Computed values

PdNiSi2 [Pmc21] ((100) plane strained biaxially by +3%) was studied in MACE-MPA-0 (machine-learned potential), where its ΔE vs. the undeformed cell equals 11.80 meV atom⁻¹ and its average in-plane normal stress (+ tensile, − compressive) equals 4.682 GPa. Ge9Si [R3m] (-1% uniaxial strain along [11-20]) was studied in Tersoff (force field), where its ΔE vs. the undeformed cell equals 1.036 meV atom⁻¹ and its stress along the uniaxial loading direction (positive for tension) equals -1.459 GPa. Experimentally, unstrained NaMgAs (P4/nmm) has a volume of 23.26 Å³/atom (diffraction). Within WC, NaMgAs [P4/nmm] ((001) plane strained biaxially by -0.75%) is found to have an atomic volume of 22.9 Å3/atom. Within r²SCAN, ordered Sn0.25Si0.25Ge0.5 [P3m1] (remark: without LO-TO splitting) is found to have a highest-frequency Γ mode without LO–TO splitting of 385 1/cm. Within GGA-PBEsol, CrMoN2 [R-3m] (on the lattice of CrNbN2) is found to have a magnetization M of 0.56 μ_B/atom. Within GGA-PBE, AgAl [Pmmn] ((010) plane strained biaxially by -1.2%) is found to have a length of lattice vector a of 3.062 Å, a length of lattice vector b of 3.984 Å, a length of lattice vector c of 5.463 Å, a mass per unit volume of 6.720 g/cm^3, an average nearest-neighbor distance ⟨d_NN⟩ of 2.692 Å and a shortest Ag nearest-neighbour distance of 2.692 Å. In3Ga2AlN6 [P3m1] (uniaxial [11-20] strain of -3%) was studied in GFN1-xTB (tight binding), where its ΔE vs. the undeformed cell equals 4.330 meV atom⁻¹ and its stress along the uniaxial loading direction (positive for tension) equals -3.124 GPa. Within GGA-PBE, ordered CdSe0.5S0.5 [P-4m2] is found to have a frequency of the lowest Γ-point optical mode (negative values denote imaginary frequencies) of 48.24 1/cm. TiTaNbO6 [C2/m] was studied in GGA-PBEsol, where its length of lattice vector a equals 8.924 Å, its length of lattice vector b equals 6.877 Å, its length of lattice vector c equals 7.285 Å, its mass per unit volume equals 6.829 g/cm^3, its average nearest-neighbor distance ⟨d_NN⟩ equals 1.966 Å and its conventional unit cell angle β equals 114.7 °. Measurements on C (diamond, Fd-3m) at ambient pressure find a band gap of 5.6 eV (300 K). hexagonal diamond (C) (at 6 gigapascals) was studied in rSCAN, where its computed E_gap equals 3.53 eV. Within HSE, ordered Hf0.25Ti0.75O2 [C222] (+2.25% [100] uniaxial strain, lateral dimensions fixed) is found to have a computed E_gap of 3.68 eV. Co7NiSi8 [R3] was studied in PET-OMat-S (machine-learned potential), where its frequency of the lowest Γ-point optical mode (negative values denote imaginary frequencies) equals 173.7 1/cm. Within LAK, HfWSe5 [I4mm] (remark: doubtful: it includes the strain energy of another functional's geometry) is found to have a formation energy from the elements of -0.21 eV/atom. ordered In0.75Ga0.25Se0.5S0.5 [P3m1] ((0001) plane strained biaxially by -1.5%) was studied in MACE-MPA-0+D3(BJ) (machine-learned potential), where its ΔE vs. the undeformed cell equals 4.056 meV atom⁻¹ and its average in-plane normal stress (+ tensile, − compressive) equals -1.622 GPa. LaInS3 [P3m1] was studied in PET-OMat-S (machine-learned potential), where its formation energy from the elements equals -1.23 eV/atom. Within EAM (force field), PdAg7 [Pmm2] is found to have a bulk elastic modulus of 107 GPa. Nb3TiC3Si [P3m1] was studied in DFT-LDA, where its near-Fermi-level density of states (DOS, window half-width ≈ 0.4 eV) equals 0.393 states/eV per atom. Within GGA-PBE, TiCrTe2 [P-3m1] (remark: doubtful) is found to have a magnetization M of 0.98 μ_B/atom. Within WC, a sheet of CrSBr is found to have a largest single-site spin moment (m_max) of 3.246 Bohr magnetons. As measured, Ga4PAs3 (alloy, F-43m) has a band gap of 1.72 eV (film, photoluminescence). Ga4PAs3 [Amm2] was studied in mBJ, where its computed E_gap equals 1.80 eV. trigonal Te [P3221] (uniaxial [0001] strain of +2.4%) was studied in r²SCAN+rVV10, where its frequency of the lowest Γ-point optical mode (negative values denote imaginary frequencies) equals 85.34 1/cm. ordered Si0.5Ge0.5 [P-6m2] was studied in PET-OMat-S (machine-learned potential), where its frequency of the lowest Γ-point optical mode (negative values denote imaginary frequencies) equals 75.88 1/cm. In the lab, ZnTe (F-43m) shows a bulk modulus of 50.9 GPa. wurtzite ZnTe [P63mc] was studied in GGA-PBEsol, where its bulk elastic modulus equals 50 GPa. HfTaNi6 [P-6m2] was studied in r²SCAN+rVV10, where its near-Fermi-level density of states (DOS, window half-width ≈ 0.2 eV) equals 0.424 states/eV per atom. Bi2Sr2MgCu2O8 [I4/mmm] was studied in DFT-LDA (remark: doubtful), where its near-Fermi-level density of states (DOS, window half-width ≈ 0.4 eV) equals 0.174 states/eV per atom. Within GGA-PBEsol, ordered Hf0.25Ti0.75Si0.75Ge0.25 [Pm] ((010) plane strained biaxially by +0.8%) is found to have a length of lattice vector a of 5.108 Å, a length of lattice vector b of 3.661 Å, a length of lattice vector c of 6.664 Å, a mass per unit volume of 6.382 g/cm^3, an average nearest-neighbor distance ⟨d_NN⟩ of 2.523 Å and a shortest Hf nearest-neighbour distance of 2.617 Å. Mg4Zn3O7 [R3m] was studied in rigid-ion Morse (force field), where its atomic volume equals 9.3 Å3/atom. Within GGA-PBE, Cs2CdSe2O6 [R-3m] ((10-10) plane strained biaxially by +0.75%) is found to have an electron band mass of 0.64 m₀. Ag2NiGeO4 [Pmm2] (-1% biaxial strain in the (001) plane) was studied in GGA-PBEsol, where its near-Fermi-level density of states (DOS, window half-width ≈ 0.2 eV) equals 0.302 states/eV per atom, its spin polarisation in the vicinity of the Fermi level equals 23.45 %, its largest single-site spin moment (m_max) equals 0.483 Bohr magnetons, its ΔE vs. the undeformed cell equals 1.984 meV atom⁻¹ and its average in-plane normal stress (+ tensile, − compressive) equals -2.660 GPa. Within PET-OMat-S+D3(BJ) (machine-learned potential), HfTi2VO8 [Pm] (uniaxial [100] strain of +1.6%) is found to have an atomic volume of 11.0 Å3/atom. Within GGA-PBE, Zr2NbCN2 [I4mm] is found to have a computed E_gap of 0.00 eV. HfZr4C2N3 [R-3m] was studied in GGA-PBE, where its atomic volume equals 12.4 Å3/atom.